Calculated properties

Compound  Space group  System  Theory  Computed E_gap [eV]  expt.
SrSnP  P4/nmm  (100) surface plane, 8.6 Å thick film  r2SCAN  0.00  bulk SrSnP (P4/nmm): band gap = 0 eV (a metal, no gap)
In₂GaP₂As  Imm2  (010) surface plane, 12.2 Å thick film  PBE  1.05  -
MgGeTi₂O₆  R3  -  PBE  1.70  -
ordered Sc₀.₅Al₀.₅N  Pmmn  (010) surface plane, 10.9 Å thick film  PBEsol  0.98  -
GeBi2Te4  R-3m  sheet, 2 layers  r2SCAN+rVV10  0.83  bulk GeBi2Te4 (R-3m): band gap = 0.2 eV (0 K)
SnPtS₄  C2/m  -  HSE06@PBE  1.33  -
MnCoPd₂  Pmmm  (110) surface plane, 8.9 Å thick film  r2SCAN  0.00  -
ordered Hf₀.₅Ti₀.₅GeSi  F222  (110) surface plane, 8.6 Å thick film  r2SCAN  0.00  -
SnPbCGe  R3m  -  PBEsol  0.00  -
aluminum orthophosphate  P2₁  (001) surface plane, 4.5 Å thick film  WC  5.52  bulk AlPO4 (phase not stated): optical gap = 8.1 eV
α-HGaO₂  -  (010) surface plane, 7.4 Å thick film  PBE  2.62  HGaO2 (Pnma): band gap = 5.27 eV (film)
tritin tetraoxide  P4₂/mbc  -  HSE06  2.33  Sn3O4 (phase not stated): band gap = 2.9 eV (approximate value)
HfSSe  P3m1  freestanding sheet, 2L  HSE06@PBE  1.44  -
ordered Mg₀.₅Zn₀.₅Sn₀.₅Ge₀.₅O₃  R3  -  r2SCAN  3.06  -
ordered In₀.₈Ga₀.₂Sb₀.₄P₀.₆  Cm  -  PBE+D3(BJ)  0.00  -
M'-yttrium orthotantalate  P2/c  (010) surface plane, 16.3 Å thick film  PBEsol  4.06  YTaO4 (P2/c): optical gap = 5.1 eV (at an unstated temperature, from absorption and luminescence, on a powder)
B4PN3  -  sheet  LDA  2.75  -
trigonal Te  P3121  (0001) surface, 6.0 Å film  HSE06  0.89  bulk Te (P3121): band gap = 0.33 eV (0 K)
Sr₂MgH₆  P3̄m1  (101̄0) surface plane, 18.7 Å thick film  PBE0@PBE  3.15  -
VPBr  P63mc  sheet, 3 layers  PBE+D3(BJ)  0.00  -
ordered Si₀.₅Ge₀.₅  Cm  -  PBE  0.49  Si0.5Ge0.5 (alloy, amorphous): optical gap = 1.45 eV (film, hydrogenated a-Si,Ge:H, about 50 at.% Ge, glow discharge, Tauc plot)
2H-carborundum  -  (112̄0) surface plane, H-passivated thin film, t = 10.8 Å  HSE06@PBE  3.75  bulk SiC (2H, P63mc): band gap = 3.2 eV
YAlN2  R-3m  (11-20) surface, 8.0 Å film  LDA  0.73  -
MgSnP2  I-42d  -  PBE  1.19  -
antifluorite potassium monoxide  Fm3̄m  (110) surface plane, 4.5 Å thick film  r2SCAN  1.21  -
HfZrO4  P21/c  -  PBE0@PBE  6.35  -
PbTi₃  P6₃/mmc  (0001) surface plane, 9.4 Å thick film  PBE  0.00  -
Au3Ag2  Immm  -  PBEsol  0.00  -
YSb  -  (001) film, about 9 Å thick  HSE06  0.00  -
Sc₂Ge₂SeS₄  P3m1  -  HSE06  1.41  -
beta-germanium(IV) nitride  -  (0001) surface plane, 7.7 Å thick film  LDA  0.88  -
pyrite-type ruthenium ditelluride  -  (001) surface plane, 6.5 Å thick film  PBE  0.35  bulk RuTe2 (Pa-3): band gap = 0.39 eV (single crystal, optical absorption)